PET-OMat-S (machine-learned potential) gives SrCaO2 in R-3m, no. 166 (-1.5% biaxial strain in the (11-20) plane) a mean atomic volume of 16 Å³/atom.
r2SCAN gives Mg2Cd2SeS3 in P1 a mean atomic volume of 24 Å³/atom.
SevenNet-l3i5+D3(BJ) (machine-learned potential) predicts that LaAuO in P4/nmm, no. 129 has a mean atomic volume of 20 Å³/atom.
In experiments on PbS (Fm-3m), the volume is 25.91 Å³/atom (150 K, diffraction). LAK gives galena (lead monosulfide) a mean atomic volume of 28 Å³/atom.
PBEsol gives Rb2LiBi in Cmcm a mean atomic volume of 40 Å³/atom.
HSE06 predicts that Rb4RuO4 in C2/m, no. 12 has a mean atomic volume of 22 Å³/atom.
Measurements on Ba3SrNb2O9 (P63/mmc) find a volume of 16.33 Å³/atom (diffraction). PBEsol gives Ba3SrNb2O9 in P-3m1, no. 164 a mean atomic volume of 15 Å³/atom.
r2SCAN predicts that BeCuP in P63mc has a mean atomic volume of 14 Å³/atom.